Co3Ni4 (R3), [1-100]–[0001] shear strain: +4.5% by DFT-PBEsol -> magnetic moment per atom 1.04 μ_B/atom
ordered TiFeRhIn0.5Al0.5 (P-4m2) by BEEF-vdW -> density of electronic states g(E) within roughly 0.2 eV on either side of the Fermi level 0.198 states/eV per atom
EuAgTeF (P4/nmm) by DFT-r2SCAN -> polycrystalline shear modulus in the Voigt-Reuss-Hill approximation 23.40 GPa, aggregate Young's modulus Y (VRH) 61.21 GPa, C11 93.81 GPa, C12 32.36 GPa, C13 41.65 GPa, C33 63.89 GPa
TiNiGe4 (F222) by DFT-r2SCAN -> unit-cell parameter a 5.301 Å, lattice parameter b 8.377 Å, lattice constant c 8.493 Å, density 6.993 g/cm³, mean nearest-neighbour (NN) spacing 2.554 Å
C7H5Br2NO2 (P-1), P = 4.5 GPa by rVV10 (remark: doubtful: it relaxed to a cell whose proportions differ from the given one's by over 8%) -> volume 10.1 Å³/atom; vs experimental value: C7H5Br2NO2 (P-1) at ambient pressure: volume = 12.35 Å³/atom (293 K, diffraction)
TaCo (Cmcm) by MACE-MPA-0 (machine-learned potential) -> heat of formation -0.23 eV atom⁻¹
MnO4 (P2/m), spins antiparallel between neighbouring (100) planes by rev-vdW-DF2 -> magnetic moment per atom 0.00 μ_B/atom
Ta2Nb2CN3 (Cm) by HSEsol -> calculated band gap 0.00 eV
H6VO3F3 (R3m) by DFT-PBEsol -> unit-cell parameter a 7.074 Å, lattice constant c 8.460 Å, density 2.201 g/cm³, mean nearest-neighbour (NN) spacing 1.202 Å, d_min(H–first shell) 1.009 Å, longest H–X distance (X = first-shell neighbor) 1.009 Å
Ag3PS4 (silver thiophosphate) (P-43m) by vdW-DF-cx -> calculated band gap 0.00 eV; vs experimental value: Ag3PS4 (Pmn21): band gap = 2.43 eV (powder, diffuse reflectance)
Ta3SiC (Cmcm) by SOGGA11 -> calculated band gap 0.00 eV
CuPt-ordered InGaP2 (R3m), R3m order with 50% unlike pairs by DFT-PBEsol -> relative energy taking the R3m atomic ordering with 25% unlike-species pairs as zero 0.592 meV/atom
orthorhombic-I ZrO2 (Pbca), +4.5% shear strain between [010] and [001] by DFT-PBEsol -> harmonic mean of the directional hole effective masses 2.039 m_0, strain energy per atom 8.811 meV/atom, tangential stress 5.566 GPa
zircon gadolinium vanadate, ε_[001] = -2.4%, uniaxial by HSE06+BSE (remark: doubtful) -> Eb^exc of the direct-exciton ground state 1.329 eV, n_BSE(589 nm) 2.144
AgCd2AlS4 (I-42m) by PET-MAD-S 1.6+D3(BJ) (machine-learned potential) -> polycrystalline shear modulus in the Voigt-Reuss-Hill approximation 17.74 GPa, aggregate Young's modulus Y (VRH) 48.80 GPa, C11 82.36 GPa, C12 58.36 GPa, C13 58.36 GPa, C33 72.81 GPa
BeHgCuS3 (Imm2) by DFT-HSE06 -> calculated band gap 0.00 eV